Calculations on Ba3Mg3AsP2H3 [R3] with MACE-MPA-0 (machine-learned potential) yield a volume per atom of 21.6 Å^3/atom.

With r²SCAN, we obtain for SrSnN2 [I-42d] a relative permittivity ε$_{r}$ (electronic contribution, averaged over directions) of 5.849 and a n$_{∞}$ (orientational average) of 2.418.

Calculations on AuRuMo [#107] with PET-OMAD-S (machine-learned potential) (remark: doubtful: the cell is unstable against strain in DFT) yield an elastic tensor component C$_{11}$ of 208.7 GPa, an elastic tensor component C$_{12}$ of 332.7 GPa, an elastic tensor component C$_{13}$ of 181.7 GPa, an elastic tensor component C$_{33}$ of 283.4 GPa and an elastic tensor component C$_{44}$ of 115.8 GPa.

Calculations on Fe$_{3}$VZr$_{2}$ [#166] (at 4 GPa) with optB88-vdW+SOC (remark: doubtful) yield a calculated E$_{g}$ of 0.00 eV.

Calculations on PbCaAg$_{2}$Cl$_{6}$ [#146] with vdW-DF3-opt1 yield a volume per atom of 25.9 Å^3/atom.

Calculations on Sr2ZrAlO6 [Fm-3m] with PBEsol yield a bulk modulus B of 162 GPa.

Calculations on Pt$_{3}$Ti$_{2}$ZrSi$_{3}$ [#156] (-2% biaxial strain in the (0001) plane) with PBEsol yield a volume per atom of 16.9 Å^3/atom.

Calculations on Au$_{2}$PtPdCa$_{4}$P$_{4}$ [#44] with r²SCAN (remark: doubtful) yield a DOS near E$_{F}$ (about ±0.4 eV) of 0.252 states/eV per atom.

Calculations on PtLaN [#131] with PBEsol (remark: without LO-TO splitting) yield a highest Γ-point phonon frequency of 752 cm⁻¹.

With PBEsol, we obtain for SnZrO$_{4}$ [#119] (+2.4% biaxial strain in the (001) plane) (remark: doubtful: two programs disagree under PBEsol) a κ$_{L}$,c(300 K) of 10.93 W/(m·K).

Calculations on SnSi$_{2}$Ge$_{3}$ [#8] (-1% biaxial strain in the (001) plane) with HSE06 yield a volume per atom of 23.3 Å^3/atom.

Calculations on ordered Cd$_{0.75}$Zn$_{0.25}$S$_{0.75}$Se$_{0.25}$ [#156] with Stillinger-Weber (force field) yield a volume per atom of 24.1 Å^3/atom.

With r²SCAN, we obtain for Ta3Cr2 [R-3m] a DOS near E$_{F}$ (about ±0.2 eV) of 0.790 states/eV per atom.

Calculations on AgScPbO4 [I-4] with r²SCAN yield a calculated minimum vertical band gap of 0.970 eV.

With PBEsol, we obtain for ordered AlP$_{0.5}$As$_{0.5}$ [#160] a volume per atom of 21.6 Å^3/atom.

With PBEsol, we obtain for Al$_{2}$MgCa [#225] a minimum optical phonon frequency ω$_{min}$ at the Γ point (imaginary modes negative) of 169.3 cm⁻¹.

With LDA, we obtain for 1T-TiSe$_{2}$ (+4.5% shear strain between [1-100] and [0001]) a DOS near E$_{F}$ (about ±0.2 eV) of 0.342 states/eV per atom and an average Fermi velocity of 3.646 10⁵ m/s.

Calculations on Y2ZnGe3 [P-6m2] with optB88-vdW yield a calculated E$_{g}$ of 0.00 eV.

With r²SCAN, we obtain for HfCdCu$_{2}$S$_{2}$Se$_{2}$ [#42] a minimum optical phonon frequency ω$_{min}$ at the Γ point (imaginary modes negative) of 49.70 cm⁻¹.

Calculations on Mg2ZnCdSe4 [Cm] (+3% biaxial strain in the (010) plane) with PBEsol (remark: without LO-TO splitting) yield a highest Γ-point phonon frequency of 280 cm⁻¹.

Calculations on KNaSe [#216] with HSE06 yield a volumetric mass density of 2.397 g/cc, an average distance from each atom to its closest neighbor of 3.166 Å, an a-axis length of 7.312 Å and an average of the 4 shortest interatomic distances from the K site of 3.166 Å.

Calculations on Sr2ZnPAs [Cmc21] with PBEsol yield a conduction-band effective mass of 0.14 m₀.

With r²SCAN, we obtain for Ga$_{2}$NiBa [#166] (on the lattice of BaIrGa2) an electron-phonon resistivity at 300 K of 46.5 uOhm cm.

Calculations on GaZn$_{2}$AgS$_{4}$ [#121] with vdW-DF3-opt2 yield a harmonic average of the effective mass of holes over crystal directions of 0.426 m₀.

With PBEsol, we obtain for ordered Ta$_{0.5}$Nb$_{2.5}$Ir [#139] a volume per atom of 16.7 Å^3/atom.

Calculations on SnBeSSe [#156] with PBEsol (remark: without LO-TO splitting) yield a highest Γ-point phonon frequency of 578 cm⁻¹.

Calculations on ordered In$_{0.5}$Ga$_{0.5}$N [#160] (at 16 GPa) with r²SCAN yield a ΔV/V of -8.007 %.

Calculations on ordered In$_{0.5}$Ga$_{0.5}$P$_{0.25}$Sb$_{0.75}$ [#8] (at 6 GPa) with r²SCAN yield a volume per atom of 26.9 Å^3/atom.

With PBEsol, we obtain for SrSi2 [P4332] a ν$_{VRH}$ of 0.283, a polycrystalline longitudinal sound velocity of 5.508 km/s, a S-wave velocity of the polycrystalline material of 3.029 km/s and an elastic Debye temperature θ$_{D}$ of 354.4 K. In experiments on it, the Debye temperature is 380 K (polycrystal, from elastic constants, quoted from Hashimoto et al.).

Calculations on ZnAgCsTe$_{2}$ [#119] with r²SCAN yield a minimum optical phonon frequency ω$_{min}$ at the Γ point (imaginary modes negative) of -30.17 cm⁻¹.

Calculations on BeNa$_{2}$GeSe$_{3}$S [#1] with r²SCAN yield a volumetric mass density of 3.538 g/cc, an average distance from each atom to its closest neighbor of 2.342 Å, an average distance from Se to its 2 nearest neighbors of 2.306 Å and an average distance from S to its 2 nearest neighbors of 2.163 Å.

Calculations on HfZr2O [Cmmm] (on the lattice of HfTi2O) with r²SCAN yield a DOS near E$_{F}$ (about ±0.2 eV) of 0.359 states/eV per atom, an average Fermi velocity of 5.763 10⁵ m/s, a direction-averaged Drude plasma frequency of 5.000 eV and a direction-averaged ρλ of 12.82 10⁻¹⁶ Ω m².